Simulation summary

formula; symmetry; system; method; remark; result; expt.
Cs2LiAcBr6; Fm-3m; -; DD-RSH-CAM with spin-orbit coupling; -; calculated Eg^dir − Eg (DD-RSH-CAM) 0.00 eV; -
Ba2BiF; R-3m, rhombohedral; -; r²SCAN; -; "mass per unit volume 6.13 g/cm³; ΔE vs. competing phases 296 meV per atom; E_coh 3.84 eV atom⁻¹"; -
TlAg3O3; P2/c, monoclinic; -; PET-MAD, harmonic, on a structure that the potential relaxed and DFT didn't; -; "wavenumber of the lowest-lying q = 0 optical phonon computed with an ML potential (negative for an unstable mode) 27 1/cm; highest zone-centre mode wavenumber from an ML force field neglecting LO/TO splitting 520 1/cm; minimum phonon frequency over cell-doubling q-points with a machine-learned interatomic potential (negative values denote imaginary frequencies) 17 1/cm; largest imaginary phonon frequency from a machine-learning potential (given as negative, 0 if none) 0 1/cm; maximum phonon frequency (machine-learning potential) 528 1/cm; MLIP-predicted mean phonon wavenumber 212 1/cm"; -
Cs2NiO2(O2); C2/m, monoclinic; -; r²SCAN+U; -; "mass per unit volume 3.13 g/cm³; ΔE vs. competing phases 73 meV per atom"; -
elpasolite K2LiInF6; -; -; HSE06; -; calculated band gap Eg 7.9 eV; -
Ca2Mn5Al3; I4/mmm, tetragonal; -; r²SCAN; the magnetic order is undecided; net spin moment 1.2 μB per atom; -
calcium hexafluoroplumbate(IV); R-3, rhombohedral; -; r²SCAN+rVV10; -; ΔEf -2.9 eV atom⁻¹; -
Ra2ScNbO6; I4/mmm, tetragonal; -; r²SCAN; -; "mass per unit volume 7.84 g/cm³; ΔE vs. competing phases -72 meV per atom; E_coh 6.37 eV atom⁻¹"; -
fluorite-type PtSn2; Fm-3m, cubic; -; r²SCAN; -; "shear modulus of elasticity 28 GPa; E 78 GPa"; -
CaThH6; R-3m, rhombohedral; -; r²SCAN; -; ΔEf -0.6 eV atom⁻¹; -
MgTiNi2Sb2; P-4m2; -; PBE; -; net spin moment 0.0 μB per atom; -
MgNi2O4; Imma, orthorhombic; -; r²SCAN; -; ΔEf -1.6 eV atom⁻¹; -
Ta5Co3Sn4; P-43m, cubic; -; r²SCAN; -; mean atomic volume 19 Å^3/atom; -
β-copper tetraiodomercurate; -; -; r²SCAN+rVV10; -; mean atomic volume 32 Å^3/atom; volume = 32.45 Å³/atom (diffraction)
zinc dihydroxide; P2_1, monoclinic; -; r²SCAN+rVV10; -; "lowest principal piezoelectric d coefficient (E ∥ polar axis) -0.9 pC/N; largest squared coupling factor of the thickness-shear mode 11.9 %; max. clamped-film piezoelectric constant e31,f 0.47 C/m²; maximum energy harvesting figure of merit e31,f²/ε 3.3 GPa"; -
LiDySb2; P4/nmm, tetragonal; -; r²SCAN; -; "mass per unit volume 7.02 g/cm³; ΔE vs. competing phases 22 meV per atom; D(EF) 0.20 per eV per atom"; -
Cs2HfTe3; C2/c, monoclinic; ISPIN = 1; PBE; -; mean atomic volume 47 Å^3/atom; -
Lu2YH4; R-3m, rhombohedral; -; r²SCAN; -; ΔEf -0.6 eV atom⁻¹; -
PtTh2OCl; P-3m1, trigonal; -; r²SCAN+rVV10; -; "maximum local magnetic moment 0.10 μ_B; saturation magnetisation μ_0M_s 0.06 T; absolute spin polarisation at the Fermi level 46 %"; -
silver fluosilicate; Fm-3m, cubic; -; HSE06; -; calculated band gap Eg 4.6 eV; -
BSF; R3m, rhombohedral; -; rev-vdW-DF2; -; ΔEf -1.5 eV atom⁻¹; -
wurtzite cadmium(II) telluride; P6_3mc, hexagonal; -; HSE06; -; calculated band gap Eg 1.6 eV; CdTe (P63mc): band gap = 1.47 eV (film, UV-Vis absorption)
Ba2ZnF6; I4/mmm, tetragonal; -; r²SCAN0; -; ΔEf -3.8 eV atom⁻¹; -
polonium(IV) oxide; P-3m1, trigonal; -; HSE06; -; calculated direct band gap 2.70 eV; -
RbKFeCl5; Pmmm, orthorhombic; -; r²SCAN+U; -; "maximum local magnetic moment 4.02 μ_B; saturation magnetisation μ_0M_s 0.00 T; ferromagnetic stabilization energy relative to the lowest competing magnetic order -112 meV per magnetic atom"; -
AgFe3Se5; C222_1, orthorhombic; -; r²SCAN; -; calculated band gap Eg 0.3 eV; -
Mg4Ni2SiO8; I4/mmm, tetragonal; -; r²SCAN+U; -; "mass per unit volume 4.32 g/cm³; ΔE vs. competing phases 40 meV per atom"; -
Hf4H7; P-42m, tetragonal; ISPIN = 1; r²SCAN; -; "mass per unit volume 11.65 g/cm³; E_coh 4.33 eV atom⁻¹; D(EF) 0.238 per eV per atom"; -
titanium nitride fluoride; Pmmn, orthorhombic; -; r²SCAN+rVV10; -; "mass per unit volume 3.94 g/cm³; E_coh 6.05 eV atom⁻¹"; -
TiSiSb; P4/nmm, tetragonal; -; PBE; -; "mass per unit volume 6.04 g/cm³; ΔE vs. competing phases 44 meV per atom; E_coh 4.65 eV atom⁻¹; D(EF) 0.46 per eV per atom"; -
Ca3BiI3; Pm-3m, cubic; -; PBE; -; mean atomic volume 38 Å^3/atom; -
YTi2Ge; Cmcm, orthorhombic; -; PBE; -; mean atomic volume 20 Å^3/atom; -